Task: estimate the r2SCAN result for Ag5Pd5Sn2 (space group Pmmm, no. 47).
Answer: computed band gap 0.0 eV

Q: What does LDA give for Ta2VFe3 (space group R-3m, no. 166) (biaxially strained by +1.5% in the (0001) plane) (remark: doubtful)?
A: The energy difference ΔE with respect to the unstrained lattice is 7.731 meV atom⁻¹ and the average in-plane stress (tensile positive) is 6.630 GPa.

Q: What does PBEsol give for cesium hexafluoroiridate(IV) (space group Fm-3m, no. 225)?
A: The V/N is 20 Å³ per atom.
Experiment gives Cs2IrF6 (P-3m1) a volume of 18.78 Å³/atom (296 K, diffraction).

Q: What does rigid-ion Morse (force field) give for Sc2GeO5 (space group C2/c) (-1% uniaxial strain along [010])?
A: The V/N is 13 Å³ per atom.
As measured, unstrained Sc2GeO5 (C2/c) has a volume of 12.69 Å³/atom (diffraction).